Simulation summary

Crystal & Space group & lab value & Method & Result \\
\hline
hexagonal F3 La1 & P6$_3$/mmc & volume 13.70 Å³/atom (diffraction) & HSE & average volume per atom 14 Å3/atom \\
Ca2FeO4 & P21/c & - & r2SCAN+U & theoretical min. direct gap 0.52 eV \\
Cs2VTe3 & C2/m & - & r2SCAN+rVV10 & volumetric mass density 4.43 g cm⁻³; E$_{compound}$ − E$_{competing}$ phases 30 meV atom⁻¹; cohesive energy per atom 3.26 eV atom⁻¹ \\
monoclinic Co1 Cs1 Mn2 O6 & C2/m & - & r2SCAN+U & volumetric mass density 4.43 g cm⁻³; E$_{compound}$ − E$_{competing}$ phases -81 meV atom⁻¹ \\
cubic Mg1 O6 Ra2 Te1 & Fm-3m & - & HSE & theoretical min. direct gap 3.57 eV \\
monoclinic C1 La2 N2 O4 Si1 & P2$_1$/c & - & r²SCAN & formation enthalpy -2.6 eV atom⁻¹ \\
triclinic P2 S5 Se1 Sn1 & P1 & - & HSE06+D3 & theoretical min. direct gap 2.16 eV; volumetric mass density 3.52 g cm⁻³; E$_{compound}$ − E$_{competing}$ phases 3 meV atom⁻¹ \\
Na2SrSbH & P4/mbm & - & HSE & theoretical E$_g$ 0.8 eV \\